Calculated properties

Ti3In2Al in P4/mmm by GGA-PBEsol → lowest optical phonon at the zone centre (negative if imaginary) 81.32 cm⁻¹, resistivity from phonons at 300 K (in the basal plane) 17.88 μΩ cm, resistivity from phonons at 300 K (along c) 76.35 μΩ cm, electron-phonon coupling constant λ 0.449, electrons' mean free path at 300 K 5.251 nm
scandium selenide Sc₂Se₃ in Immm, +1% uniaxial deformation along [010] by r²SCAN → energy relative to the unstrained cell 0.975 meV/atom, uniaxial stress, positive in tension 1.324 GPa
RbKCa2Sb2 in P4mm by rSCAN → calculated band gap 1.87 eV
Al3B2P3As2 in R3m, +1.5% biaxial strain in the (0001) plane, other dimensions held by OFR2 → calculated band gap 0.57 eV
Cd3HgS2Se2 in R3m by HSE → calculated band gap 0.98 eV
Cd1 Pb2 S2 Se1 in P1 by LDA (remark: doubtful: the gap is so narrow that the bands may be crossed or inverted) → calculated band gap 0.10 eV
intermetallic Ag₃Cd in Pm3̄m by r²SCAN → formation energy -0.05 eV per atom
indium gallium phosphide In₅GaP₆ in C222 by GGA-PBEsol → hole mass (harmonic mean over directions) 0.156 m_e, shear modulus (Hill average) 34.75 GPa, Young's modulus (Hill average) 89.34 GPa, Poisson's ratio (Hill average) 0.285, Vickers hardness (empirical estimate) 5.248 GPa
Nb1 S1 Se3 W1 in P3m1, at 2 GPa by rVV10 (remark: without LO-TO splitting) → highest zone-center phonon frequency 384 cm⁻¹
scandium nickel germanide ScNiGe in P6̄2m by GGA-PBEsol → bulk modulus 136 GPa
silver lead bromide AgPb₂Br₅ in C2/c, at 1.5 GPa by r²SCAN → volume 28.5 Å³ per atom [measured: AgPb2Br5 (C2/c) at ambient pressure: volume = 29.22 Å³/atom (diffraction)]
SrMg2PtCd in I4mm by OFR2 → density of states within about 0.2 eV of the Fermi level 0.492 states/eV per atom